First-principles data

With DFT-r2SCAN, we obtain for tetragonal LiTaN2 (I4_1/amd, #141) (remark: without LO-TO splitting) a highest phonon wavenumber at q = 0 (without LO–TO splitting) of 629 1/cm.
Calculations on orthorhombic Rb2PdSe2 (Immm, #71) with r²SCAN+rVV10 (remark: without LO-TO splitting) yield a highest phonon wavenumber at q = 0 (without LO–TO splitting) of 232 1/cm.
Calculations on rhombohedral Rb3NaF4 (R-3m, #166) with DFT-r2SCAN (remark: without LO-TO splitting) yield a highest phonon wavenumber at q = 0 (without LO–TO splitting) of 305 1/cm.
With DFT-r2SCAN, we obtain for orthorhombic Y2TiO5 (Pnma) (remark: without LO-TO splitting) a highest phonon wavenumber at q = 0 (without LO–TO splitting) of 861 1/cm.
Calculations on rhombohedral ThGe2O6 (R32, #155) with DFT-r2SCAN (remark: without LO-TO splitting) yield a highest phonon wavenumber at q = 0 (without LO–TO splitting) of 836 1/cm.
Calculations on orthorhombic sodium disilicate (Na2Si2O5) (Ccc2, #37) with r²SCAN+rVV10 (remark: without LO-TO splitting) yield a highest phonon wavenumber at q = 0 (without LO–TO splitting) of 1174 1/cm.
With DFT-r2SCAN, we obtain for monoclinic calcium hexafluorozirconate (CaZrF6) (P2_1/m, #11) (remark: without LO-TO splitting) a highest phonon wavenumber at q = 0 (without LO–TO splitting) of 571 1/cm. As measured, CaZrF6 (Fm-3m) has a highest zone-centre phonon of 637 cm⁻¹ (powder, 295 K, micro-Raman).
Calculations on RbLi2AcF6 (P4/mmm) with DFT-PBEsol (remark: without LO-TO splitting) yield a highest phonon wavenumber at q = 0 (without LO–TO splitting) of 439 1/cm.